First-principles data

According to optB88-vdW, AuCs<sub>2</sub>SbCl<sub>6</sub> in P4/mmm (at 1 GPa) (remark: doubtful) has an electronic density of states at the Fermi level N(E<sub>F</sub>) of 0.159 states/eV per atom.
At the rev-vdW-DF2 level, SiSbBr in P3m1 shows a formation enthalpy of -0.01 eV atom⁻¹.
According to DFT-r2SCAN, Ti<sub>2</sub>WHfSi<sub>4</sub> in Pm (+3% biaxial strain in the (010) plane) has a volume per atom of 15.5 Å³ per atom.
At the MACE-MPA-0+D3(BJ) (machine-learned potential) level, cubic CsO<sub>4</sub>Cl in F-43m (-0.5% uniaxial strain along [110]) shows a strain-induced change in total energy of 0.018 meV atom⁻¹ and a uniaxial normal stress (compression negative) of -0.053 GPa.
At the DFT (LDA) level, Zr<sub>4</sub>GeSb<sub>7</sub> in Pm (-0.8% biaxial strain in the (001) plane) shows a computed band gap of 0.00 eV.
Experiment gives TiLiS2 (P-3m1) a volume of 16.03 Å³/atom (diffraction). According to DFT-PBEsol, 1T-TiLiS<sub>2</sub> in P-3m1 has a volume per atom of 15.3 Å³ per atom.
According to DFT-r2SCAN, AlGaTl<sub>4</sub>Sb<sub>6</sub> in Pm has a formation enthalpy of 0.00 eV atom⁻¹.
According to PET-MAD-S 1.6 (machine-learned potential), SnSi<sub>2</sub>Ge<sub>3</sub> in Cc (+1.5% biaxial strain in the (001) plane, other dimensions held) has a strain-induced change in total energy of 5.425 meV atom⁻¹ and a mean in-plane stress (negative in compression) of 2.357 GPa.
At the DFT-PBE level, Hg<sub>4</sub>SSe<sub>3</sub> in Cm shows a mean distance between the mercury site and the 4 closest atoms of 2.688 Å.
According to DFT (LDA), VZrS<sub>4</sub> in P-6m2 (-1% biaxial strain in the (0001) plane) has a computed band gap of 0.00 eV.
According to DFT-r2SCAN, SnSiO<sub>4</sub> in Pc has a formation enthalpy of -2.25 eV atom⁻¹.
According to DFT (LDA), SnGe<sub>3</sub>Se<sub>4</sub> in Pm (-3% biaxial strain in the (001) plane) has a volume per atom of 22.0 Å³ per atom.
Experiment gives PtCo (P4/mmm) a volume of 13.34 Å³/atom (diffraction). According to DFT-PBEsol, L11 PtCo has a volume per atom of 13.1 Å³ per atom.
According to MACE-MPA-0 (machine-learned potential), AlGa<sub>5</sub>P<sub>5</sub>As in Cm (-1% biaxial strain in the (001) plane) has a volume per atom of 21.0 Å³ per atom.
At the PBE+D3(BJ) level, Mo<sub>2</sub>W<sub>2</sub>S<sub>7</sub>Te in P3m1 (+1.5% biaxial strain in the (0001) plane) shows a volume per atom of 18.5 Å³ per atom.
When unstrained TiO2 (I41/amd) is measured, the volume is 11.36 Å³/atom (diffraction). At the Buckingham (force field) level, anatase TiO<sub>2</sub> (+1.2% uniaxial strain along [001]) shows a volume per atom of 11.4 Å³ per atom.
At the rVV10 level, GaInSSe in P-6m2 (remark: without LO-TO splitting) shows a highest Γ-point phonon frequency of 300 cm^-1.
At the DFT-PBEsol level, Ti<sub>2</sub>ZrHfO<sub>8</sub> in Pm (+2% uniaxial strain along [001], other dimensions held) (remark: doubtful) shows a hole effective mass m<sub>h</sub>* harmonically averaged over directions of 2.829 mₑ.
At the DFT-r2SCAN level, ScAs in Fm-3m (on the lattice of YAs) shows a B<sub>0</sub> of 40 GPa.
At the DFT-PBEsol level, NaK<sub>3</sub>Se<sub>2</sub>O<sub>6</sub> in P-3 shows a hole effective mass m<sub>h</sub>* harmonically averaged over directions of 2.019 mₑ.
According to DFT-r2SCAN, ZrIn<sub>2</sub>PbO<sub>6</sub> in R32 has a volume per atom of 13.6 Å³ per atom.
At the MACE-MPA-0 (machine-learned potential) level, Sr3Ru2O7 in I4/mmm (-2.4% uniaxial strain along [001]) shows a strain-induced change in total energy of 3.212 meV atom⁻¹ and a uniaxial normal stress (compression negative) of -3.204 GPa.
According to WC, alpha-CoNaO<sub>2</sub> (+1% uniaxial strain along [1-100]) has a strain-induced change in total energy of 0.752 meV atom⁻¹ and a uniaxial normal stress (compression negative) of 2.606 GPa.
At the SCAN level, Ge<sub>3</sub>Si in P3m1 (+6.75% shear strain between [0001] and [11-20]) shows a strain-induced change in total energy of 14.60 meV atom⁻¹ and a shear stress of 3.152 GPa.